Simulation summary

Ga2Al2NAsP2 (Cm) by LDA (remark: doubtful: it includes the strain energy of another functional's geometry) → E_form -0.54 eV atom⁻¹
Cd3Hg2S5 (R3m), Bi substituting for S (site 1 of 5), 5% Bi by r²SCAN (remark: doubtful: the moment doesn't fit the electron count, so bands are partly filled on this k-mesh) → cell spin magnetic moment 0.778 Bohr magnetons, maximum site-projected spin moment 0.165 Bohr magnetons
SrAg2Si2 (I4/mmm), (100) surface, 6.5 Å film by LDA (remark: doubtful) → average DOS within approximately ±0.2 eV of the Fermi level 0.371 states/eV per atom
orthorhombic CuAuO (Cmme), neutral vacant copper site (Va_Cu), relative to the pure elements, supercell of 24 atoms by PBEsol → E_form 0.26 eV
(001)-oriented orthorhombic FeCo surface (Cmme), thickness t = 7.9 Å by MACE-MPA-0 (machine-learned potential) → γ_surf 2.76 J/m2
In6P3Sb2As (Cm), (010) surface, 6.5 Å film by PBEsol → electron affinity χ 4.57 eV
SnSSe (C2/m), sheet, 2 layers by PBE+D3(BJ) → nearest-neighbor distance averaged over all atoms 2.635 Å, thickness excluding van der Waals radii 9.242 Å, average spacing between neighboring layers 5.971 Å
trigonal PtAs2 (P-3m1) by MACE-MPA-0 (machine-learned potential) (remark: doubtful: it relaxed to a cell whose proportions differ from the given one's by over 8%) → E_form -0.21 eV atom⁻¹ [lab value: PtAs2 (Pa-3): formation enthalpy = -176 kJ/mol (give or take 0.051, at 298 K, from decomposition pressures by torsion effusion)]